Fe3Co in Cmmm / DFT-LDA / volume: 10.4 Å³ per atom
TaNbC2 in P3m1 / GGA-PBE / volume: 11.2 Å³ per atom
Ta2AsP in P-6m2, ordered, space group P-6m2, 25% unlike pairs / PET-OMAD-S (machine-learned potential) / volume: 16.3 Å³ per atom
BaAl2ZrO6 in P4/mmm / MACE-MPA-0 (machine-learned potential) / volume: 10.9 Å³ per atom
SnGeSeTe in Pm, +0.8% uniaxial strain along [010] / rev-vdW-DF2 / volume: 27.9 Å³ per atom
Bi6TeSe5 in P3m1, -1.5% biaxial strain parallel to (0001) / GFN1-xTB (tight binding) / volume: 27.2 Å³ per atom
GeSi2 in P-3m1 / Tersoff (force field) / volume: 20.9 Å³ per atom
β-quartz silica, -3% biaxial strain parallel to (10-10) / GGA-PBEsol / volume: 13.4 Å³ per atom [experimental value: unstrained SiO2 (P6222): volume = 13.23 Å³/atom (diffraction)]